DFT results

1. film of YCu$_{5}$(10-10) [P6/mmm] on AlGaN$_{2}$(100) [Pmc2$_{1}$] [wurtzite (11-20)], lattice match 4: r2SCAN+rVV10 with HSE06 band edges (remark: this method failed a lab check: a barrier's change between two metals on one substrate) electron barrier height 2.02 eV, hole barrier height 2.37 eV
2. c-boron nitride: HSE06+D3 volume per atom 5.7 Å^3/atom [measured: volume 5.91 Å³/atom (diffraction)]
3. monolayer MoSSe (Se side down) on Pd(111): r2SCAN+rVV10 with HSE06 band edges (remark: this method failed a lab check: a barrier's change between two contacts, against spectra) electron barrier height 1.14 eV, hole barrier height 0.806 eV
4. GaPO$_{4}$(10-10) [P3$_{1}$21] covered by Fe(110) [Im-3m]: r2SCAN+rVV10 minimum interfacial distance 2.02 Å, interfacial dipole energy 0.845 eV
5. V$_{3}$Ge(100) [Pm-3n] covered by VN(100) [Fm-3m]: r2SCAN+rVV10 work of separation per unit area 3.53 J/m2, minimum interfacial distance 1.86 Å, contact potential difference V$_{CPD}$ -0.194 eV
6. V/Ga$_{2}$AsP(110) stack: r2SCAN with HSE06 band edges (remark: this method failed a lab check: a barrier's change between two contacts on one III–V crystal; this method failed a lab check: a barrier's change between two nitrides or other such compounds on Si or Ge) electron barrier height 1.03 eV, hole barrier height 0.775 eV
7. titanium zinc gallium carbide (Ti$_{9}$Zn$_{3}$Ga$_{2}$C$_{4}$) (No. 187), partner: Cu(111): r2SCAN+rVV10 r2SCAN+rVV10 work of adhesion W$_{ad}$ with Cu(111) 3.80 J/m2
8. RuAs$_{2}$(010) [Pnnm] grown on K$_{3}$AuO(110) [Pm-3m]: r2SCAN+rVV10 with HSE06 band edges valence band step from K$_{3}$AuO to RuAs$_{2}$ -0.429 eV, conduction band step from K$_{3}$AuO to RuAs$_{2}$ -0.838 eV